Simulation summary

crystal	symmetry	system	functional	remark	result	observed
ordered Si0.5Ge0.5	Cm, monoclinic	-	Tersoff (force field)	-	cell volume per atom 21 Å^3/atom	-
SrIn2As2	P63/mmc	-3.6% uniaxial strain along [11-20]	MACE-MPA-0 (machine-learned potential)	without LO-TO splitting	top zone-centre optical mode 190 cm⁻¹	-
Ge5Si	I-4m2, tetragonal	-	GFN1-xTB (tight binding)	-	cell volume per atom 24 Å^3/atom	-
zinc-blende InP	F-43m, cubic	-1% biaxial strain in the (001) plane	GGA-PBE	-	energy relative to the unstrained structure 1.443 meV atom⁻¹; average of the two in-plane principal stresses (tension taken as positive) -0.874 GPa	-
MoS2	-	2D sheet, +1% uniaxial strain along a shortest lattice vector, other dimensions held	GGA-PBE	-	valence band maximum below the vacuum level 5.9 eV	-
NaCuO	I4/mmm	-1.2% biaxial strain in the (001) plane	SevenNet-0 (machine-learned potential)	-	energy relative to the unstrained structure 1.621 meV atom⁻¹; average of the two in-plane principal stresses (tension taken as positive) -1.428 GPa	-
Co2Ag3	R-3m, rhombohedral	-	MACE-MPA-0 (machine-learned potential)	-	shear modulus (VRH average) 40.67 GPa; isotropic Young's modulus in the Voigt–Reuss–Hill (VRH) scheme 109.4 GPa; single-crystal elastic constant C11 213.8 GPa; single-crystal elastic constant C12 113.5 GPa; single-crystal elastic constant C13 61.91 GPa; single-crystal elastic constant C33 173.8 GPa	-
TaNb2N3	P2_1/m, monoclinic	+1% uniaxial strain along [001]	GGA-PBEsol	-	cell volume per atom 11 Å^3/atom	-
Sb2S3	-	sheet	revPBE+D3(BJ)	-	valence band maximum below the vacuum level 5.6 eV	-
hexagonal ZnSe	-	-	MACE-MPA-0+D3(BJ) (machine-learned potential)	-	B_0 67 GPa	ZnSe (F-43m): bulk modulus = 62.4 GPa
HfZr2MoSi4	Pmmm, orthorhombic	-	PET-OMAD-S (machine-learned potential)	-	cell volume per atom 16 Å^3/atom	-
YIn3N4	Pmmm, orthorhombic	-	GGA-PBEsol	doubtful	DOS within ~0.2 eV of E_F 0.013 states/eV per atom	-